Calculated properties

Compound & Symmetry & System & Method & Calculated band gap E$_{g}$ [eV] & measured \\
\hline
KLi2Cu3As2 & R-3m & - & r2SCAN+rVV10 & 0.3 & - \\
AgMgInTe$_{3}$ & Cm & - & HSE06 & 1.2 & - \\
In3SeBr3 & Pmc21 & - & r2SCAN+rVV10 & 1.4 & - \\
KSnAs & P6$_{3}$mc & - & G0W0 with spin-orbit coupling & 1.4 & band gap 0.65 eV (powder, diffuse reflectance) \\
Na4SrP2 & R-3m & start: r²SCAN & GW (G0W0 from r2SCAN) & 2.0 & - \\
HgZnGeS$_{4}$ & I$\bar{4}$ & - & an optimally tuned hybrid with spin-orbit coupling & 2.7 & - \\
AgInSiTe$_{4}$ & I$\bar{4}$ & - & DD-RSH-CAM with spin-orbit coupling & 1.7 & - \\
thallous borohydride (TlBH$_{4}$) & P4$_{2}$/nmc & start: r²SCAN & GW (G0W0 from r2SCAN) & 6.0 & - \\
La$_{3}$SiBr$_{3}$ & Pm$\bar{3}$m & - & r2SCAN+rVV10 & 0.0 & - \\
Na$_{2}$BaMg(CO$_{3}$)$_{2}$F$_{2}$ & P$\bar{3}$m1 & - & HSE06 & 6.2 & - \\
LaBiGeO5 & #9 & - & r2SCAN & 2.7 & - \\
K2ZnSb4 & I-42d & - & r2SCAN+rVV10 & 0.8 & - \\